DFT results

crystal	space group	system	functional	remark	result	experiment
Bi2SSeI2	Pm	freestanding sheet, 2 ML	HSE06+D3	-	calculated min. direct gap 2.516 eV; harmonic mean of the directional hole effective masses 1.014 m0	-
AgInP2Se6	P-31c	sheet, 1 layer	GW (G0W0@r²SCAN)	-	calculated min. direct gap 2.789 eV	-
Hf2S3Se	Pm	freestanding sheet, 1L	GW (G0W0@r²SCAN)	-	calculated min. direct gap 2.478 eV	-
Al2BAs3	I-4m2	-	HSE06	-	calculated min. direct gap 1.606 eV	-
Rb2CuAuCl2Br4	I4/mmm	(100) surface, 3.7 Å film	HISS	-	calculated min. direct gap 2.091 eV	-
FrLi2As	Pmmn	(010) surface, 17.6 Å film	HSE06	-	calculated min. direct gap 1.033 eV	-
NaSrBi	-	(10-10) surface slab, thickness t ≈ 7 Å (ordered-cell indices), Ca substitution at the outermost Sr sites	HISS+SOC	-	calculated min. direct gap 0.454 eV	-
InAl3As3Sb	Cm	(010) slab, 6.3 Å thick film	HSE06	-	calculated min. direct gap 0.947 eV	-
ScNbO4	C2/m	-	HISS+SOC	-	calculated min. direct gap 6.205 eV; harmonic mean of the directional hole effective masses 5.475 m0	ScNbO4 (monoclinic wolframite-type, P2/c): band gap = 4.8 eV (powder, UV-vis diffuse reflectance)
theta-Al2O3	C2/m	(100) surface, 11.5 Å film	HSE06@PBE	-	calculated min. direct gap 6.431 eV	bulk Al2O3 (sapphire, R-3c): band gap = 9.0 eV (300 K)
Rb2MgFeH6	P-3m1	(11-20) slab, 9.0 Å thick film	LAK	-	calculated min. direct gap 0.917 eV	-
SrCaZnAs2	Cmc21	-	LDA	-	calculated min. direct gap 0.585 eV	-
LuTeH	P-6m2	-	SCAN+rVV10	-	calculated min. direct gap 1.762 eV	-
GeO2	Pnma	-	r2SCAN	doubtful: it relaxed to a cell whose proportions differ from the given one's by over 8%	calculated min. direct gap 3.738 eV	GeO2 (rutile, P42/mnm): band gap = 4.68 eV (10 K, optical absorption)
SiSn	P4322	-	HSE06	-	calculated min. direct gap 0.567 eV	-
Pb2CdSSe2	Imm2	(010) slab, 8.9 Å thick film	HSE12s	-	calculated min. direct gap 1.370 eV	-
Ca2ZrO4	Pbam	-	PBEsol	-	calculated min. direct gap 3.814 eV	-
Mg2Cd3Se2Te3	Imm2	(100) slab, 4.5 Å thick film	HISS	-	calculated min. direct gap 3.045 eV	-
FrCdP	P4/nmm	(101) slab, 8.0 Å thick film	N12-SX	-	calculated min. direct gap 0.741 eV	-
GaAl3N2P2	Cm	(010) surface, 6.9 Å film	HSE06	-	calculated min. direct gap 2.394 eV	-
SnN2	Pa-3	(001) slab, 12.7 Å thick film	HSE12s	-	calculated min. direct gap 1.632 eV	-
InAlSe2	P-1	(100) slab, 14.8 Å thick film	LDA	-	calculated min. direct gap 1.269 eV	-
BiSb2GaSe6	Cm	sheet, 3 layers	BEEF-vdW	-	calculated min. direct gap 0.696 eV	-
GeSi5	P2/c	(010) slab, slab thickness 10.9 Å, H-passivated	HISS	-	calculated min. direct gap 2.076 eV	-